DFT results

Task: estimate the r2SCAN result for a Sc4In2O(0 0 1) slab in I4/mmm, tetragonal.
Answer: surface energy γ 0.77 J/m^2

Task: estimate the r2SCAN result for Sc3HfSi8 in Pmm2.
Answer: total magnetic moment per atom 0.00 μB/atom

Q: What does r2SCAN give for the (100) surface of PdSi64 in P-43m?
A: The surface energy γ is 1.48 J/m^2.

Task: estimate the r²SCAN+rVV10 result for Ni7InAs2 in I4/mmm.
Answer: incompressibility 177 GPa

Task: estimate the r2SCAN result for Nb5Si4 in P41212, tetragonal.
Answer: elastic shear modulus 99 GPa and Young's modulus E 254 GPa

Q: What does HSEsol give for GaAlSb2 in I-42d?
A: The total magnetic moment per atom is 0.00 μB/atom.

Q: What does r2SCAN give for a Zr5N2(3 0 1) slab in C2/c, monoclinic?
A: The WF is 3.02 eV.

Task: estimate the r2SCAN result for CaAu10Al2 in Fmmm, orthorhombic.
Answer: volume 18.8 Å³ per atom

Q: What does r²SCAN+U give for Zn2Fe3GaO8 in R-3m, rhombohedral?
A: The total magnetic moment per atom is 0.00 μB/atom.

Task: estimate the r2SCAN result for B2 ScIr in Pm-3m.
Answer: density 11.89 g/cm^3, formation energy with respect to competing phases -122 meV/atom, crystal binding energy relative to isolated atoms 6.68 eV per atom and density of states at the Fermi energy 0.18 per eV per atom

Task: estimate the r2SCAN result for a Hf5Rh2In4(1 1 0) slab in Pbam, orthorhombic.
Answer: surface energy γ 1.74 J/m^2

Task: estimate the PBEsol, with HSE06's band energies result for ZnTe in F-43m.
Answer: ambipolar mobility μ_a 269 cm² V⁻¹ s⁻¹

Q: What does GW (G0W0 from r²SCAN) give for gamma-trisilicon tetranitride?
A: The calculated electronic band gap is 5.45 eV.
In the lab, Si3N4 (Fd-3m) shows a band gap of 5.05 eV (γ, spinel, direct).

Task: estimate the HSE06 result for YCuTe2 in P2/m, monoclinic.
Answer: calculated minimum vertical gap between the valence and conduction bands 1.21 eV

Task: estimate the r²SCAN+U result for ilmenite NaBiO3 in R-3.
Answer: incompressibility 68 GPa

Q: What does a photodiode's simulation (drift-diffusion, with HSE06's gap and AMSET on r²SCAN's bands) give for LuScN2 in R-3m, rhombohedral?
A: The quantum efficiency η at λ = 355 nm is 100 %.

Task: estimate the r2SCAN result for Sc2HfO5 in Cmcm, orthorhombic.
Answer: total magnetic moment per atom 0.00 μB/atom

Task: estimate the r²SCAN+rVV10 result for the (01-18) surface of YScSe2 in R3m.
Answer: surface energy γ 1.07 J/m^2

Q: What does HSE06 give for Be2SeS in P-4m2, tetragonal?
A: The calculated minimum vertical gap between the valence and conduction bands is 3.61 eV, the calculated E_g (with SOC) is 3.26 eV, the density is 3.43 g/cm^3 and the formation energy with respect to competing phases is 16 meV/atom.

Task: estimate the r²SCAN, with independent particles result for Ba2GaGeN in P21/m, monoclinic.
Answer: film k at 248 nm 1.73 and thin-film refractive index (n) at λ = 248 nm 1.87

Task: estimate the r²SCAN+DMFT at 600 K with no U on the anions result for rock-salt titanium(III) nitride in Fm-3m, cubic.
Answer: ratio of DMFT to DFT optical spectral weight up to 0.5 eV 89 %, visible light transmittance of a 10 nm metal film (DMFT) 71 %, solar absorptance α_s of a planar surface (DMFT) 25.1 %, DMFT absorption coefficient at 5000 nm 72.2 per μm, reflectivity at 5000 nm (DMFT) 97 % and paramagnetic gap from the DMFT optics calculation 0.0 eV
In the lab, it shows a band gap of 0 eV (rock-salt (B1), a metal, no gap).

Q: What does r²SCAN with the gap of HSE06, with independent particles give for 3C-carborundum in F-43m, cubic?
A: The film k at 193 nm is 0.52 and the thin-film refractive index (n) at λ = 193 nm is 3.75.

Task: estimate the PBEsol result for Ni3Ga7 in Im-3m, cubic.
Answer: heat of formation -0.36 eV per atom

Task: estimate the harmonic phonons (r²SCAN+U, with PBEsol+U's Born charges) result for CuNiMnO4 in Imma, orthorhombic.
Answer: softest zone-centre optic mode frequency (r²SCAN+U, negative when imaginary) 87 1/cm, average vibrational frequency from r2SCAN with a Hubbard U correction 374 1/cm, r2SCAN+U ZPE 69.5 meV/atom, maximum phonon frequency (r2SCAN+U) 681 1/cm, Cu mean force constant ⟨F⟩ from r2SCAN+U 151 N/m and phonon band centre of Cu (r2SCAN with a Hubbard U correction) 172 1/cm

Task: estimate the isotropic Eliashberg theory in PBEsol result for pyrite-type palladium diantimonide.
Answer: superconducting transition temperature from isotropic Eliashberg theory 0.0 K
As measured, it has a superconducting temperature of 1.25 K.

Q: What does r²SCAN+rVV10 give for CsBe4P3 in P4/mmm, tetragonal?
A: The incompressibility is 59 GPa.

Task: estimate the r2SCAN result for CuCoS4 in P21/c (remark: the magnetic order is undecided).
Answer: largest site-resolved magnetic moment 0.78 μB, net magnetization 0.05 T, absolute spin polarisation at the Fermi level 57 % and energy by which FM order is favored over the best competing order 3 meV per magnetic atom

Task: estimate the HSE06 result for strontium zincate in Pnma, orthorhombic.
Answer: volume 13.8 Å³ per atom
Experimentally, SrZnO2 (Pnma) has a volume of 13.90 Å³/atom (diffraction).

Q: What does PBEsol give for YScZn in P4/nmm, tetragonal?
A: The elastic shear modulus is 33 GPa and the Young's modulus E is 84 GPa.

Q: What does r²SCAN+rVV10 give for RbNbCl6 in C2/c?
A: The total magnetic moment per atom is 0.00 μB/atom.

Q: What does r²SCAN+rVV10 give for NiInSb in F-43m?
A: The heat of formation is -0.19 eV per atom.

Task: estimate the r2SCAN result for a TmAgTe2(10-12) slab in P-3m1, trigonal.
Answer: surface energy γ 0.37 J/m^2